- C26H10F4S4 (P21/c), pressure: 1 GPa: rVV10 volume per atom 11 Å³ per atom; vs experiment: C26H10F4S4 (P21/c) at ambient pressure: volume 11.46 Å³/atom (113 K, diffraction)
- CuAu6In2 (C2/m): SevenNet-l3i5 (machine-learned potential) volume per atom 18 Å³ per atom
- PbZn2SeTe2 (P3m1): PBEsol volume per atom 30 Å³ per atom
- Cd3SbCl3 (Pm-3m): PBEsol volume per atom 25 Å³ per atom
- Ti2CoIrGe2 (Pmc21): HSE06 volume per atom 14 Å³ per atom
- ZrCoPtAl (F-43m): MACE-MPA-0 (machine-learned potential) volume per atom 16 Å³ per atom
- ordered Pb2CdTe2.5Se0.5 (C2/m), -1% (001) biaxial strain: PBE0 volume per atom 31 Å³ per atom
- C30H20 (P-1), pressure: 1 GPa: r2SCAN+D3(BJ) volume per atom 9 Å³ per atom
- MgLaPd (C2/m), at 2 GPa: PET-OMAD-S (machine-learned potential) volume per atom 23 Å³ per atom
- Pt2Sn3 (P63/mmc): PBEsol volume per atom 21 Å³ per atom; vs experiment: volume 21.08 Å³/atom (diffraction)
- Ag2SiTe3 (Imm2): PBEsol volume per atom 29 Å³ per atom
- diplatinum silicide (Fm-3m): LDA volume per atom 15 Å³ per atom; vs experiment: Pt2Si (I4/mmm): volume 15.49 Å³/atom (diffraction)
- V3Se4Te2 (P3m1): r2SCAN+D3(BJ) volume per atom 23 Å³ per atom
- LaBiS (P4/nmm), -2.4% (001) biaxial strain: r²SCAN volume per atom 27 Å³ per atom
- TaMn2AlB4 (Pmmm): MACE-MPA-0 (machine-learned potential) volume per atom 9 Å³ per atom
- ordered HgSe0.75Te0.25 (R3m), +1% (0001) biaxial strain: CHGNet 0.3.0 (machine-learned potential) volume per atom 32 Å³ per atom